Simulation summary

crystal & symmetry & case & method & cell volume per atom [A^3/atom] & measured \\
\hline
MgFeCr4O8 & Imm2 & -0.75% uniaxial strain along [100] & SevenNet-0 (machine-learned potential) & 11.0 & - \\
calcium fluoride & Fm$\bar{3}$m & - & PBEsol+D3(BJ) & 13.1 & volume = 13.59 Å³/atom (diffraction) \\
Au$_{2}$ZnSnTe$_{4}$ & I$\bar{4}$2m & - & MACE-MPA-0 (machine-learned potential) & 32.8 & - \\
boron phosphide & P$\bar{6}$m2 & - & GGA-PBEsol & 10.2 & BP (F-43m): volume = 11.68 Å³/atom (diffraction) \\